Calculated properties

Formula  Space group  System  Functional  Remark  Result  measured
ordered PbZr₀.₅Ti₀.₅O₃  Fm3̄m  -  r²SCAN  -  reciprocal of the direction-averaged inverse hole effective mass 0.470 m_0  -
LiMn₂S₄  I4₁/amd  lattice parameters set to LiMn₂Se₄ values  PBE  doubtful  DOS within ~0.4 eV of EF 0.487 states/eV per atom; spin polarisation of the electronic states near the Fermi level 73.90 %  -
ScCrGa₂  P4/mmm  -  SCAN  not the ground state  DOS within ~0.2 eV of EF 0.698 states/eV per atom; Fermi velocity averaged over the Fermi surface 3.094 10⁵ m/s; spin polarisation of the electronic states near the Fermi level 29.21 %; maximum site-projected spin moment 2.788 μB  -
HgCuAs  P4/nmm  -  PET-MAD-S 1.6 (machine-learned potential)  -  average volume per atom 18.5 Å³ per atom  -
Al₂GeSiO₇  Cm  -  PBEsol  doubtful  reciprocal of the direction-averaged inverse hole effective mass 1.868 m_0  -
magnesium monoxide  P6₃/mmc  -  HSE06@PBE  -  computed band gap Eg 3.96 eV  MgO (rock salt, Fm-3m): band gap = 7.7 eV
orthorhombic CsCaI3  Pnma  -  revPBE  -  me* 0.79 m_0  -
orthorhombic tridymite (silicon(IV) oxide)  C222₁  uniaxial strain ε = +0.5% along [100]  non-SCC DFTB (tight binding)  -  average volume per atom 14.0 Å³ per atom  unstrained SiO2 (C2221): volume = 15.08 Å³/atom (diffraction)
hafnium(IV) silicate  F4̄3m  under biaxial strain of -2.4% in the (001) plane  PBEsol  -  total energy per atom referenced to zero strain 6.126 meV/atom; average in-plane stress (tensile positive) -1.761 GPa  -
WSnSe₄  P6̄m2  under biaxial strain of +2.4% in the (0001) plane  LDA  doubtful  total energy per atom referenced to zero strain 10.02 meV/atom  -
Al3PAs2  P3m1  -  PBE  -  me* 0.33 m_0  -
rock-salt CrN  Fm-3m  -  r²SCAN+rVV10  not the ground state  average volume per atom 9.1 Å³ per atom  volume = 8.92 Å³/atom (diffraction)
indium(II) selenide  -  two-dimensional structure  MACE-MPA-0 (machine-learned potential)  -  average two-dimensional elastic modulus E2D 47.33 N/m  -
3C-carborundum  -  under biaxial strain of -1% in the (111) plane  Tersoff (force field)  -  total energy per atom referenced to zero strain 3.909 meV/atom; average in-plane stress (tensile positive) -6.159 GPa  -
chalcopyrite lithium aluminum ditelluride  -  -  PBEsol  -  C13 26.34 GPa; C33 40.73 GPa; C44 18.74 GPa; Hill-averaged Poisson ratio 0.317; polycrystalline P-wave velocity 3.377 km/s; aggregate shear-wave velocity VS 1.750 km/s  -
TaNb₃C₃  R3m  -  PBE  -  average volume per atom 12.5 Å³ per atom  -